Calculated properties

r2SCAN+D3(BJ) run on As₂OSeS (space group P1), -0.8% isotropic strain within the (010) plane finished: energy relative to the unstrained cell = 0.320 meV/atom, mean in-plane stress, positive in tension = -0.309 GPa
MACE-MPA-0 (machine-learned potential) run on Al₂GaIn₂P₅ (space group I-4m2) finished: elastic constant C44 = 50.19 GPa, Poisson's ratio (Hill average) = 0.298, Vickers hardness (empirical estimate) = 5.841 GPa, longitudinal speed of sound in a polycrystal = 6.060 km/s, transverse speed of sound in a polycrystal = 3.248 km/s, elastic Debye temperature = 379.6 K
PBEsol run on TiHf₂N₂ (space group R-3m) finished: formation energy = -1.54 eV/atom
HSE06 run on hexagonal iron monogermanide finished: density of states within about 0.2 eV of the Fermi level = 0.301 states/eV per atom, spin polarisation near the Fermi level = -6.15 %, largest spin moment on one atom = 2.887 μB; vs measured: ordered moment 1.6 μB (single crystal, for Fe, 4.2 K, single-crystal neutron diffraction)
rSCAN run on AlB2-type hafnium diboride finished: density of states within about 0.2 eV of the Fermi level = 0.091 states/eV per atom
HSE06 run on ZrSr₆O₈ (space group Fm-3m), under uniaxial strain of +4.5% in the [111] direction finished: computed band gap = 5.07 eV
PBEsol run on In₄BP₃Sb₂ (space group Cm) finished: bulk modulus = 63 GPa
HSEsol run on ZrNbWPd (space group Immm) finished: computed band gap = 0.00 eV
WC run on WC-type zirconium monotelluride, uniaxial [11-20] strain of +1.5%, laterally clamped finished: density of states within about 0.2 eV of the Fermi level = 0.175 states/eV per atom, mean Fermi velocity = 2.525 10⁵ m/s, energy relative to the unstrained cell = 2.202 meV/atom, uniaxial stress, positive in tension = 1.982 GPa
r2SCAN run on In₇As₂Bi₅ (space group R3m) finished: density = 6.670 g/cm³, mean distance to the nearest neighbour = 2.803 Å, lattice constant a = 4.646 Å, lattice constant c = 79.84 Å, mean distance from the Bi site to its 4 nearest neighbours = 2.891 Å
HSE06 run on TiAg₂BeSe₄ (space group I-4) finished: lowest optical phonon at the zone centre (negative if imaginary) = 34.74 cm⁻¹
HSE12s run on In₂AgLiSe₃S (space group P1) finished: longitudinal speed of sound in a polycrystal = 3.612 km/s, transverse speed of sound in a polycrystal = 1.830 km/s, elastic Debye temperature = 205.3 K
PBE0 run on sodium bisulfide (space group I4/m), +2.4% isotropic strain within the (001) plane finished: computed smallest direct gap = 4.637 eV
PBEsol run on InSc₂N₃ (space group I4/mmm), under 5 GPa finished: lowest optical phonon at the zone centre (negative if imaginary) = 135.5 cm⁻¹, mean lattice thermal conductivity at 300 K = 20.15 W/(m K), lattice thermal conductivity across the c axis at 300 K = 23.15 W/(m K), mean lattice thermal conductivity at 300 K with a single isotope of each element = 20.18 W/(m K)
HISS run on HgNiYSi₂ (space group I-4m2) finished: computed band gap = 0.00 eV
BEEF-vdW run on ordered Zn₀.₅Mg₀.₅ (space group R-3m) finished: computed band gap = 0.00 eV; vs measured: Zn0.5Mg0.5 (phase not stated): band gap 0 eV (metallic, no gap)
HSE06 run on CdSr₂O₃ (space group I4/mmm) finished: lattice constant a = 3.582 Å, lattice constant c = 14.86 Å, density = 5.846 g/cm³, mean distance to the nearest neighbour = 2.377 Å
r2SCAN+D3(BJ) run on Sr₂TeI₂ (space group P-3m1) finished: volume = 42.2 Å³/atom
r2SCAN run on Ca2SeH2 (space group I4/mmm) finished: formation energy = -1.28 eV/atom
r2SCAN run on AlPdMg₅ (space group P4/mmm) finished: formation energy = -0.22 eV/atom
r2SCAN run on Sn₃ZnSr (space group I4mm) finished: volume = 27.7 Å³/atom
CHGNet 0.3.0 (machine-learned potential) run on Be₂Hg₂CdO₅ (space group R3m) (remark: without LO-TO splitting) finished: highest zone-center phonon frequency = 813 cm-1
MGGAC run on MnFr₂Cl₆ (space group Fm-3m) (remark: doubtful) finished: hole mass (harmonic mean over directions) = 3.054 m_e
r2SCAN run on ZnBaOTe (space group Cmcm) finished: density = 6.072 g/cm³, mean distance to the nearest neighbour = 2.388 Å, lattice constant a = 4.258 Å, lattice constant b = 14.13 Å, lattice constant c = 6.295 Å, mean distance from the Te site to its 2 nearest neighbours = 2.608 Å